Calculated properties

1. La$_{2}$PdNi$_{3}$As$_{4}$ (space group P$\bar{4}$m2): r²SCAN volume 18 Å³/atom
2. Zr$_{3}$RhNi$_{2}$Ga$_{3}$ (space group P$\bar{6}$2m): r²SCAN volume 16 Å³/atom
3. Ta$_{2}$NbSiC$_{4}$ (space group P3m1): PET-MAD-S 1.6 (machine-learned potential) volume 13 Å³/atom
4. Mg$_{2}$Ga (space group P$\bar{6}$2m): GGA-PBEsol volume 20 Å³/atom; vs measured: Mg2Ga (P-62c): volume = 20.15 Å³/atom (diffraction)